Cs2BaNb2O7 (Fmm2) was studied in hybrid DFT (HSE06), where its calculated E_g^dir equals 4.12 eV and its calculated band-gap energy (incl. SOC) equals 3.62 eV. Within hybrid DFT (HSE06), BaGa2Si2O8 (C2/c) is found to have a calculated E_g^dir of 6.02 eV. In3AsSe6 (P-1) was studied in hybrid DFT (HSE06), where its calculated E_g^dir equals 1.95 eV. In8Te12S3 (C2/c) was studied in r2SCAN+rVV10, where its calculated E_g^dir equals 1.30 eV. Within hybrid DFT (HSE06), wurtzite-stannite Ag2HgSnSe4 is found to have a calculated E_g^dir of 0.43 eV. Within DFT (r2SCAN), NaSr2Ge3O8(OH) (P-1) is found to have a calculated E_g^dir of 4.09 eV. Ca5Al2Sb6 (Pbam) was studied in hybrid DFT (HSE06), where its calculated E_g^dir equals 0.64 eV and its calculated band-gap energy (incl. SOC) equals 0.56 eV. In the lab, it shows an optical gap of 0.65 eV (Ca5Ga2As6 type, optical absorption) and a band gap of 0.5 eV. ScGa(BO3)2 (R-3) was studied in hybrid DFT (HSE06), where its calculated E_g^dir equals 6.73 eV. Within hybrid DFT (HSE06), La2TiO5 (Cmcm) is found to have a calculated E_g^dir of 4.85 eV, a calculated band-gap energy (incl. SOC) of 4.78 eV, a density ρ of 5.32 g cm⁻³ and a formation energy ΔE_cp relative to the most competing phases of 26 meV atom⁻¹. Experimentally, La2TiO5 (Pnma) has a density of 5500 kg/m³. Within hybrid DFT (HSE06), Ag2W2O7 (P-1) is found to have a calculated E_g^dir of 2.94 eV and a calculated band-gap energy (incl. SOC) of 2.82 eV. Within hybrid DFT (HSE06), Sm2(CN2)3 (C2/m) (remark: 4f levels left out) is found to have a calculated E_g^dir of 3.73 eV. La3BiO7 (Cmcm) was studied in hybrid DFT (HSE06), where its calculated E_g^dir equals 2.99 eV. ZnGa2GeAs4 (I-42m) was studied in hybrid DFT (HSE06), where its calculated E_g^dir equals 1.27 eV and its calculated band-gap energy (incl. SOC) equals 1.16 eV. Within hybrid DFT (HSE06), PtSO4 (C2/c) is found to have a calculated E_g^dir of 3.68 eV and a calculated band-gap energy (incl. SOC) of 3.58 eV. Within hybrid DFT (HSE06), CdZn2S3 (Cmc21) is found to have a calculated E_g^dir of 2.91 eV. Within r2SCAN+U, KCrV2O7 (P2/c) is found to have a calculated E_g^dir of 1.90 eV. rock-salt PbTe was studied in hybrid DFT (HSE06), where its calculated E_g^dir equals 1.12 eV and its calculated band-gap energy (incl. SOC) equals 0.16 eV. In the lab, it shows a smallest direct gap of 0.32 eV (rocksalt, 300 K) and a band gap of 0.3 eV (approximate). Within hybrid DFT (HSE06), Ca2SiO4 (Pbam) is found to have a calculated E_g^dir of 5.26 eV, a density ρ of 3.71 g cm⁻³ and a formation energy ΔE_cp relative to the most competing phases of 325 meV atom⁻¹. When Ca2SiO4 (β, P21/c) is measured, the density is 3.28 g/cm³ (293 K). Ba3SrNb2O9 (P63/m) was studied in DFT (r2SCAN), where its calculated E_g^dir equals 4.12 eV. Within hybrid DFT (HSE06), calcite-type GaBO3 (non-spin-polarized) is found to have a calculated E_g^dir of 6.25 eV and a density ρ of 4.98 g cm⁻³. Within hybrid DFT (HSE06), NaPaO3 (Pm-3m) is found to have a calculated E_g^dir of 4.67 eV. Within hybrid DFT (HSE06), CaSiO3 (P21/c) is found to have a calculated E_g^dir of 6.75 eV. Hg3BeTe4 (P-43m) was studied in HSE06+D3, where its calculated E_g^dir equals 1.10 eV, its calculated band-gap energy (incl. SOC) equals 0.80 eV, its density ρ equals 7.78 g cm⁻³ and its formation energy ΔE_cp relative to the most competing phases equals 28 meV atom⁻¹. Tl2HgSiSe4 (I-42m) was studied in hybrid DFT (HSE06), where its calculated E_g^dir equals 1.32 eV. Within hybrid DFT (HSE06), Sr2SmNbO6 (P21/c) (remark: 4f levels left out) is found to have a calculated E_g^dir of 4.96 eV and a calculated band-gap energy (incl. SOC) of 4.83 eV. monoclinic Cd3TeO6 was studied in hybrid DFT (HSE06), where its calculated E_g^dir equals 2.44 eV and its calculated band-gap energy (incl. SOC) equals 2.44 eV. Ca2V2O7 (P21/c) was studied in hybrid DFT (HSE06), where its calculated E_g^dir equals 5.01 eV. Experiment gives Ca2V2O7 (P-1) a band gap of 2.67 eV (powder, UV-visible absorption edge). Ba3SO6 (Fm-3m) was studied in hybrid DFT (HSE06), where its calculated E_g^dir equals 5.45 eV. In2Ga3P3Te3 (Cm) was studied in hybrid DFT (HSE06), where its calculated E_g^dir equals 1.40 eV, its calculated band-gap energy (incl. SOC) equals 1.28 eV, its density ρ equals 5.09 g cm⁻³ and its formation energy ΔE_cp relative to the most competing phases equals 110 meV atom⁻¹. MnSb3C8N8H20F24 (P1) was studied in hybrid DFT (HSE06), where its calculated E_g^dir equals 1.76 eV. Within HSE06+D3, HgGa4As4Se (Cm) is found to have a calculated E_g^dir of 1.21 eV, a calculated band-gap energy (incl. SOC) of 1.10 eV, a density ρ of 6.17 g cm⁻³ and a formation energy ΔE_cp relative to the most competing phases of 14 meV atom⁻¹. Mg2TiO4 (P4122) was studied in r2SCANh, where its calculated E_g^dir equals 4.94 eV, its density ρ equals 3.58 g cm⁻³ and its formation energy ΔE_cp relative to the most competing phases equals 5 meV atom⁻¹. Experiment gives Mg2TiO4 (P4122) a density of 3.52 g/cm³ (tetragonal).